Compound  Symmetry  Case  measured  Theory  Remark  Result
ReOF2  C2/m  isolated sheet, 2-layer-thick film  -  HISS  doubtful  work function 7.56 eV
TiNi9Zn2  P4/mmm  V_Zn^0, 48-atom cell, chemical potentials of the pure elements  -  SevenNet-0 (machine-learned potential)  -  defect formation energy 2.15 eV
Sr2VInAl2S8  P-42m  -  -  DFT-r2SCAN  -  net moment 0.14 μB/atom
IrPtNi2Al4  I4mm  -  -  MACE-MPA-0 (machine-learned potential)  -  energy of formation -0.80 eV/atom
YPSe4  P-1  -  -  r2SCAN+D3(BJ)  -  lattice constant a 6.673 Å; lattice constant b 6.860 Å; lattice constant c 7.130 Å; density 4.480 g/cm³; mean distance to the nearest neighbour 2.305 Å; mean spacing of the layers 7.107 Å
YScN2  I41/amd  (001) surface, 9.3 Å film  -  HISS  -  calculated band gap 1.71 eV
ReMo2WB8  Pm  -  -  PET-MAD-S 1.6 (machine-learned potential)  -  bulk modulus 268 GPa
ZnCdV2O7  C2  -  -  DFT-PBEsol  -  density 4.566 g/cm³; mean distance to the nearest neighbour 1.786 Å; lattice constant a 6.769 Å; lattice constant b 8.719 Å; lattice constant c 4.953 Å; β of the conventional cell 103.0 °
LaBi2AlO6  R3  V_Bi^0 (site 1 of 2), 30-atom cell, chemical potentials of the pure elements  -  MACE-MPA-0+D3(BJ) (machine-learned potential)  -  defect formation energy 4.39 eV
RuTlF6  R-3m  (11-20) surface, 7.7 Å film  -  HISS  -  largest spin moment on one atom 1.952 μB
InGeTe  R-3m  isolated sheet, 1 monolayer  -  HSE06+D3(BJ)  -  ionization energy 5.49 eV
Ir2PdNi  R-3m  (11-20) surface, 8.1 Å film  -  SOGGA  -  work function 4.85 eV
Ag9Cu3Sn4  Pm  Ge_Sn (site 4 of 4), 1 out of 8  -  SCAN+rVV10  -  density of states within about 0.4 eV of the Fermi level 0.280 states/eV per atom
Zr3O  R-3c  -  -  MS-PBEl  -  density of states within about 0.4 eV of the Fermi level 0.559 states/eV per atom
LaRhNiP2(100)  P4/nmm  slab thickness = 10.2 Å  -  DFT-HSE06  doubtful: it includes the strain energy of another functional's geometry  surface energy 1.10 J/m2
La4YIn5  P4/mmm  (110) surface, 8.1 Å film  -  r2SCAN+D3(BJ)+SOC  doubtful: it includes the strain energy of another functional's geometry  surface energy 1.05 J/m2
RhCo2Al4  R-3m  (10-11) surface, 10.4 Å film  -  DFT-PBEsol  -  surface energy 2.20 J/m2
WNi2  -  slab model of the (110) surface, ~11 Å thick ({111} of the parent cubic lattice), outermost Ni replaced by Co  -  DFT-r2SCAN  -  density of states within about 0.2 eV of the Fermi level 0.750 states/eV per atom; spin polarisation near the Fermi level -24.95 %; largest spin moment on one atom 1.545 μB
SrLuCuSe3  Cmcm  Zn_Cu, 1 out of 6  -  DFT-r2SCAN  -  lattice constant a 4.044 Å; lattice constant b 13.56 Å; lattice constant c 10.45 Å; mean distance from the doped site to its 4 nearest neighbours 2.442 Å; change in volume per atom 0.521 %
Lu2Si2O7  C2/m  Sn substituting for Lu, 1 in 6  undoped Lu2Si2O7 (C2/m): optical gap = 7.15 eV (10 K, exciton peak in synchrotron VUV luminescence excitation)  DSH  -  calculated widest gap near the Fermi level 3.458 eV; calculated gap between filled and empty levels 2.786 eV; net spin moment of the cell 1 μB; largest spin moment on one atom 0.266 μB
Hf5RhSb2  I4/mcm  (101) surface, 4.9 Å film  -  DFT-r2SCAN  -  surface energy 1.41 J/m2
HfMnSi  Pnma  As_Si, 25% As doping  -  DFT-HSE06  -  density of states within about 0.4 eV of the Fermi level 0.378 states/eV per atom; spin polarisation near the Fermi level -48.74 %; net spin moment of the cell 11.15 μB; largest spin moment on one atom 3.328 μB
Ru4PdSi5  P4/mmm  (110) surface, 4.1 Å film  -  r2SCAN+SOC  -  work function 4.82 eV
BaGaGeH(11-20)  P3m1  slab thickness = 4.3 Å  -  DFT-HSE06  -  distance between the film's outermost nuclei 4.454 Å; shortest distance between two atoms 1.652 Å